## Pb4SnS5 (C2/m, no. 12)
HSE results
calculated maximum gap around the Fermi energy: 0.502 eV
calculated ε(lowest unoccupied) − ε(highest occupied): 0.502 eV
measured: Pb0.8Sn0.2S (alloy, Pnma): band gap 1.22 eV (295 K, diffuse reflectance)

## In2Se (C2/m, no. 12), (110) slab, 7.8-Å-thick slab
PET-OMAD-S (machine-learned potential) results
γ_surf: 0.29 J m⁻²

## InGa3P4 (P-4m2), neutral P-on-In antisite, 32-atom cell, from the pure elements
GGA-PBEsol results
defect formation energy: 2.14 eV

## CaPd2NiGa4 (R-3m, no. 166)
r²SCAN results
cell parameter a: 4.192 angstrom
unit-cell edge length c: 26.83 angstrom

## CaMgCu (Pbcm)
SCAN+rVV10 results
density of states within about 0.4 eV of the Fermi energy: 0.484 states/eV per atom

## ZnB2CrO6 (R-3, no. 148), neutral native O interstitial (O_{i}), supercell size: 40 atoms
r²SCAN+rVV10 results
remark: doubtful: the average over energy may be far from the value at the Fermi level itself, and can even change the other way
density of states within about 0.4 eV of the Fermi energy: 0.191 states/eV per atom
spin polarization P close to the Fermi level: 96.14 %

## RbCl2 (I4/mmm), S substituting for Cl (6-fold site), 1 in 20
v2-sregTM results
net μ_spin per cell: 1.004 μB
maximum spin magnetic moment on a single atom: 0.396 μB

## ScPbIO6 (P312, no. 149), (11-20) slab, 5.4-Å-thick slab
MACE-MPA-0 (machine-learned potential) results
γ_surf: 0.82 J m⁻²

## Co2PtSi2 (P4/mbm, no. 127), (100) slab, 16.5-Å-thick slab
LDA results
remark: doubtful: a missing or small moment may come from starting with too little spin, or none
density of states within about 0.2 eV of the Fermi energy: 0.709 states/eV per atom

## TiFeCuAl (F-43m), (110) surface, 12.4 Å film
GGA-PBEsol results
⟨d_NN⟩: 2.477 angstrom
slab thickness d between the centres of the outermost atoms: 10.40 angstrom
smallest interatomic separation: 2.339 angstrom

## 1T-NbTe2 (P-3m1, no. 164), isolated sheet, 4-layer
r²SCAN+D3(BJ) results
density of states within about 0.2 eV of the Fermi energy: 0.627 states/eV per atom

## Pb2Sn2SeTe3 (R3m)
r²SCAN+SOC results
formation energy: -0.37 eV per atom

## YZr4Ru5 (P4/mmm, no. 123), Sc substitutional on Y (Sc_{Y}), sublattice concentration 1/4
r²SCAN+D3(BJ) results
substitutional energy: -0.53 eV

## CaRu2O6 (P-31m, no. 162), neutral vacant O site (Va_{O}), 27-atom host supercell, chemical potentials taken from the elemental phases
r²SCAN+D3(BJ)-ATM results
remark: doubtful: the cells may be in different spin or electronic states, so their differences needn't come from the stated change
defect formation energy: 1.33 eV

## HfPt3Pd4 (Immm, no. 71)
GGA-PBEsol results
lowest zone-centre optic mode frequency (negative when imaginary): 94.01 cm⁻¹

## RbH2OF (Pnma, no. 62), Se substitutional on F (Se_{F}), sublattice concentration 1/8
AM05 results
remark: doubtful: it includes the strain energy of another functional's geometry
substitutional energy: 5.31 eV

## Mg3Hf2 (R-3m, no. 166), (11-20) slab, 11.1-Å-thick slab
MS0 results
remark: doubtful: it includes the strain energy of another functional's geometry
γ_surf: 1.28 J m⁻²

## TiRuIrAl, (110) slab, thickness ≈ 11 Å
HISS results
calculated E_gap: 0.00 eV

## HgZn2SSe2 (I-4m2, no. 119)
r²SCAN results
hole effective mass (harmonic mean over directions): 0.217 m_0

## Ti3Mo3Ge2Si (P31m, no. 157), neutral vacant Mo site (Va_{Mo}), supercell size: 27 atoms
r²SCAN results
largest host-atom relaxation distance: 0.256 angstrom

## Pd5SnTe2, neutral Pd-on-Sn antisite (Pd_{Sn}) in a sheet, 32-atom host supercell, chemical potentials taken from the elemental phases
r²SCAN+D3(BJ) results
remark: doubtful
defect formation energy: 2.25 eV

## Zr3IrRh2Zn3 (P-62m, no. 189), (10-10) slab, 18.8-Å-thick slab
HSE results
remark: doubtful: it includes the strain energy of another functional's geometry
γ_surf: 1.83 J m⁻²

## KGa3 (F222, no. 22), neutral vacant Ga site (Va_{Ga}) (4-fold site), supercell size: 24 atoms
GGA-PBEsol results
average outward displacement of the defect's nearest neighbors: -0.558 angstrom
largest host-atom relaxation distance: 0.561 angstrom

## Cd4SnS3Te2 (R3m, no. 160), (11-20) slab, 8.3-Å-thick slab
r²SCAN results
remark: doubtful: the cells may differ in a second way, such as a distortion that only some of them made, so their differences needn't come from the stated change
γ_surf: 0.14 J m⁻²